Formula  Space group  System  Theory  Remark  Result  lab value
zinc blende AlAs  -  -  PBEsol  -  volume 23 Å³ per atom  volume 22.67 Å³/atom (diffraction)
GeSc2S2Te2  Cm  under an applied pressure of 4 GPa  r2SCAN  -  lattice constant a 12.32 Å; lattice constant b 5.535 Å; lattice constant c 10.93 Å; density 4.809 g/cm³; mean distance to the nearest neighbour 2.558 Å  -
Ga2NAs  P3m1  -  PET-OMAD-S (machine-learned potential)  -  energy of formation -0.1 eV per atom  -
CdAlInTe4  I-4  -  HSE06@PBE  -  calculated band gap 1.9 eV  -
ordered Ge0.5Si0.5O2  P63  under an applied pressure of 12 GPa  PBE  -  volume 14 Å³ per atom  -
InAsO4  P3121  -  HSE06@PBE  -  calculated smallest direct gap 4.308 eV  -
SiPb  P63mc  -  PBE  -  energy relative to the I-4m2 structure -95.62 meV/atom  -
W4Mo3  C2/m  -  PET-OMat-S (machine-learned potential)  -  volume 16 Å³ per atom  -
fcc Pt  -  -  WC  -  bulk modulus 288 GPa  bulk modulus 278 GPa (compressibility)
Cs2Te  Fdd2  -  HSE06@PBE  -  calculated smallest direct gap 2.894 eV  Cs2Te (Pnma): band gap 3.2 eV (p-type)
LiAgIn2S4  I-4  -  PET-OMAD-S (machine-learned potential)  without LO-TO splitting  top optical phonon 359 cm⁻¹  -
ScAu2  I4/mmm  -  r2SCAN  -  volume 18 Å³ per atom  -